DFT results

When Ga4BP5 (I-4m2) is calculated with CAM-B3LYP, the theoretical energy band gap is 4.16 eV. When InGa3Sb4 (I-42m) is calculated with r2SCAN, the V/N is 30.3 Å3/atom. When Ce₃GaN (Pm3̄m) is calculated with HSE06, the total magnetic moment per atom is 0.62 μ_B/atom. When KSnSb (R3m) is calculated with PBEsol, the lowest zone-center optical phonon frequency (negative if imaginary) is 80.71 1/cm. We ran r2SCAN+SOC on NbMo₃ (Fm3̄m) and found that its density of states within about 0.2 eV of the Fermi energy is 0.509 states/eV per atom and its Fermi-surface average of vF is 7.031 10⁵ m/s. When AuRhF₄ (Cmmm) is calculated with r2SCAN+D3(BJ), the V/N is 15.2 Å3/atom. Experiment gives ZnSiN2 (Pna21) a refractive index of 2.179 (film, at 676.4 nm, in the basal plane, TE min guided mode, assumed to be n_x). When ZnSiN2 (I-42d) (-2% biaxial strain in the (110) plane) is calculated with GAM, the average high-frequency dielectric constant is 4.812 and the direction-averaged n(0) is 2.194. We ran LAK on Y₂InCu₃ (P4mm) (in the unit cell of Y₂AgCu₃) and found that its density of states within about 0.2 eV of the Fermi energy is 0.469 states/eV per atom. We ran r2SCAN on MgTl₂S₄ (R3̄m) (in the unit cell of MgTl₂Se₄) and found that its theoretical energy band gap is 0.56 eV. We ran HSE06 on Al₄BSb₅ (R3m) and found that its V/N is 27.1 Å3/atom. When LaPdIn₂ (Fm3̄m) is calculated with HSE06 (remark: doubtful: it includes the strain energy of another functional's geometry), the energy relative to the composition-weighted average of PdIn and LaIn in their Pm3̄m forms is 91.81 meV/atom. When Cd0.5Zn0.5S0.5Se0.5 (wurtzite, P63mc) is measured, the band gap is 2.45 eV (film, 300 K, optical transmission). When ordered Cd₀.₅Zn₀.₅S₀.₅Se₀.₅ (Pmm2) is calculated with r2SCAN, the theoretical direct band gap is 1.458 eV. When HfZrSn2O8 (Immm) is calculated with HSE06 (remark: doubtful: it includes the strain energy of another functional's geometry), the energy relative to the composition-weighted average of HfSnO₄ and ZrSnO₄ in their Cmmm forms is 0.100 meV/atom. We ran r2SCAN on NiIn₂ (I4/mcm) (in the unit cell of IrIn₂) (remark: without LO-TO splitting) and found that its top zone-centre optical mode is 197 1/cm. When CaNiF₆ (R3̄) is calculated with PBEsol, the V/N is 12.8 Å3/atom. We ran r2SCAN on ordered Cd₀.₈Hg₀.₂Se₀.₄Te₀.₆ (Imm2) and found that its V/N is 32.6 Å3/atom. We ran r2SCAN on Al₂BAs₃ (P3m1) (-0.5% strain applied along the [0001] axis) and found that its avg. transverse strain εT is 0.108 %. We ran SevenNet-0 (machine-learned potential) on Ba2O5I (C2) (on the lattice of Sr2O5I) (remark: without LO-TO splitting) and found that its top zone-centre optical mode is 642 1/cm. We ran r2SCAN on Ti3Ru (Immm) and found that its ρ_calc is 6.482 g/cc, its mean nearest-neighbour distance is 2.613 Å, its lattice parameter along the a axis is 3.099 Å, its unit-cell edge length b is 4.483 Å, its c is 9.023 Å and its mean first-shell distance ⟨R⟩ for the Ti site is 2.879 Å. We ran HSEsol on L12 AgCu₃ (Pm3̄m) (in the unit cell of PdCu₃) (remark: without LO-TO splitting) and found that its top zone-centre optical mode is 248 1/cm. We ran GW (G₀W₀@HSE06) on ordered In₀.₅Ga₀.₂₅Al₀.₂₅Sb (Cm) and found that its theoretical direct band gap is 0.774 eV. We ran MACE-MPA-0 (machine-learned potential) on ScZn3InO6 (R3m) and found that its enthalpy of formation is -2.04 eV atom⁻¹. We ran r2SCAN+D3(BJ) on Nb4Si3GeSe4 (I-42m) and found that its enthalpy of formation is -0.72 eV atom⁻¹. When RaCd₂Sb₂ (P3̄m1) is calculated with SCAN, the V/N is 33.4 Å3/atom.